Simulation summary

- FeCoPd4 [Pnma]: PBE max. atomic spin moment ms 3.110 μB
- S₂Ta, two-dimensional (2D) nanosheet: PET-OMat-S (machine-learned potential) in-plane ⟨Y2D⟩ 84.91 N/m
- Sr2ZrHfO6 [I4/m]: PBEsol E_form -3.4 eV per atom
- Al₆As₅Sb [P1], on the lattice of Ga6As5Sb: PBEsol average nearest-neighbour interatomic distance 2.463 angstrom, average distance from the Al site to its 4 nearest neighbors 2.486 angstrom
- TiMoAl [F-43m]: WC E_form 0.6 eV per atom
- AlIn₂N₆Sc₃ [P3m1]: PET-MAD-S 1.6 (machine-learned potential) K0 145 GPa
- GePt₆Si₂ [P31m], at 6 GPa: MS2 density of states within about 0.2 eV of the Fermi energy 0.173 states/eV per atom
- HgSTeZn [R3m], +1% uniaxial strain along [11-20]: Stillinger-Weber (force field) strain energy per atom 0.488 meV per atom, uniaxial stress (tension positive) 0.592 GPa
- BCNb₄Te₂ [P3̄m1]: SevenNet-0 (machine-learned potential) E_form -0.5 eV per atom
- NiPS₃ [C2/m], +3% uniaxial strain along [100]: LDA (remark: not the ground state) density of states within about 0.2 eV of the Fermi energy 0.667 states/eV per atom, max. atomic spin moment ms 0.000 μB [lab value: unstrained NiPS3 (monoclinic layered honeycomb, C2/m): ordered moment 1.05 μB (for Ni, quoted from earlier experiment)]
- HfO₄Zr [P4̄m2], +2.4% biaxial strain in the (001) plane, other dimensions held: HSE06@PBE calculated band-gap energy 5.9 eV
- NaSb [P4/mmm]: LDA+SOC (remark: doubtful) density of states within about 0.2 eV of the Fermi energy 0.305 states/eV per atom
- SSeV [P6₃mc]: r2SCAN density of states within about 0.2 eV of the Fermi energy 0.176 states/eV per atom, spin polarisation of the electronic states near the Fermi level -30.67 %, max. atomic spin moment ms 0.940 μB
- Al₃InN₄ [Amm2], Imm2 order: SCAN (remark: doubtful: it includes the strain energy of another functional's geometry) energy per atom referenced to the P4̄3m atomic arrangement 24.14 meV per atom
- As₃Co₂Ni₂P [Pmm2]: PBE density of states within about 0.2 eV of the Fermi energy 0.621 states/eV per atom
- AuCl₆Cs₂Na [I4/mmm], at 1.5 GPa: PBE+D3 (remark: doubtful) direction-averaged hole mass mh (harmonic mean) 3.879 m0
- AlBN2 [P-4m2]: r2SCAN V/N 8 Å³ per atom
- Cl₂Ni, two-dimensional (2D) nanosheet, -1.2% biaxial strain in its plane: HSE06 net magnetic moment μ 0.7 μB per atom
- C₄Ta₃Zr [Pmmm]: PBE E_form -0.7 eV per atom
- Al₂GaN₄Y [P4̄2m], on the lattice of ScGaAl2N4: PET-OMAD-S+D3(BJ) (machine-learned potential) min. optical phonon freq. at Γ (imag. as negative) 139.8 cm-1
- As₄Mo₄PW [Cm], +2.4% biaxial strain in the (001) plane: PBEsol V/N 16 Å³ per atom
- BeCd₃S₃Se [R3m]: PBEsol E_form -0.7 eV per atom
- Li3TaSe2Te2 [F-43m]: PBE (remark: doubtful: it includes the strain energy of another functional's geometry) energy per atom referenced to the Cmm2 atomic arrangement 3.198 meV per atom
- rock-salt MgS, +3% biaxial strain in the (001) plane: MACE-MPA-0 (machine-learned potential) V/N 18 Å³ per atom [lab value: unstrained MgS (Fm-3m): volume 17.61 Å³/atom (diffraction)]
- BaSrO2 [R-3m], -4.5% biaxial strain in the (0001) plane: PBE lattice constant a 3.650 angstrom, lattice constant c 19.37 angstrom, density ρ 5.730 g/cm^3, average nearest-neighbour interatomic distance 2.622 angstrom, shortest bond length from Ba to its first coordination sphere 2.722 angstrom, largest Ba–ligand distance in the first coordination shell 2.722 angstrom
- Al₃C₃Sc [P6₃/mmc], +2.25% biaxial strain in the (0001) plane, other dimensions held: PET-OMAD-S (machine-learned potential) (remark: without LO-TO splitting) top zone-centre optical mode 768 cm-1
- Pt2Al3 [P-3m1]: revTPSS density of states within about 0.2 eV of the Fermi energy 0.177 states/eV per atom
- Br₄CuSb [P2/m]: LDA V/N 26 Å³ per atom
- AsGaPSb [Pm]: optB88-vdW density of states within about 0.4 eV of the Fermi energy 0.202 states/eV per atom
- Si₂W [P6/mmm]: SevenNet-0 (machine-learned potential) relative total energy (P6222 phase taken as zero) 421.7 meV per atom
- NbO₅Ta [Pmc2₁], -1.5% biaxial strain in the (010) plane: r2SCAN calculated band-gap energy 3.3 eV
- orthorhombic CaCl2 [Pnnm], +2.4% biaxial strain in the (010) plane: HSE06@PBE calculated band-gap energy 6.8 eV [lab value: unstrained CaCl2 (Pnnm): band gap 10.5 eV (single crystal, XPS and quantum yield)]